Simulation summary

GGA-PBEsol run on cubic Li2BrCl [No. 227] finished: volume per atom = 18.0 Å^3/atom
GGA-PBEsol run on rhombohedral CsMnCl3 [No. 166], [1-100] axis strained uniaxially by -1.5% (remark: not the ground state) finished: volume per atom = 26.7 Å^3/atom [experimental value: unstrained CsMnCl3 (R-3m): volume 27.94 Å³/atom (diffraction)]
SevenNet-0 (machine-learned potential) run on tetragonal MgLaAlO4 [No. 107] finished: volume per atom = 12.5 Å^3/atom
PET-OMat-S (machine-learned potential) run on ZnVAsO6 [Cm] finished: volume per atom = 13.1 Å^3/atom
PET-OMAD-S (machine-learned potential) run on β-MoSi2 finished: volume per atom = 13.2 Å^3/atom [experimental value: MoSi2 (I4/mmm): volume 13.42 Å³/atom (diffraction)]
r²SCAN run on Cu3NbSe3S [R3m], -1% biaxial strain in the (11-20) plane finished: volume per atom = 21.9 Å^3/atom
GGA-PBEsol run on PbAl2ZrO6 [I-42m], at 5 GPa finished: volume per atom = 10.1 Å^3/atom
PET-OMat-S (machine-learned potential) run on Ti3CN2 [C2/m], -1% biaxial strain in the (001) plane finished: volume per atom = 9.7 Å^3/atom
MACE-MPA-0 (machine-learned potential) run on rutile NbO2 [P42/mnm] finished: volume per atom = 12.2 Å^3/atom [experimental value: NbO2 (I41/a): volume 11.72 Å³/atom (diffraction)]
GGA-PBE run on Rb2InMnP2 [Cmce] finished: volume per atom = 34.6 Å^3/atom
PET-OMAD-S (machine-learned potential) run on SiO2 [C2], +2% biaxial strain in the (001) plane finished: volume per atom = 17.7 Å^3/atom [experimental value: unstrained SiO2 (P3221): volume 13.03 Å³/atom (diffraction)]
SevenNet-0 (machine-learned potential) run on tetragonal Sb2S2Te [No. 139], under an applied pressure of 2 GPa finished: volume per atom = 24.5 Å^3/atom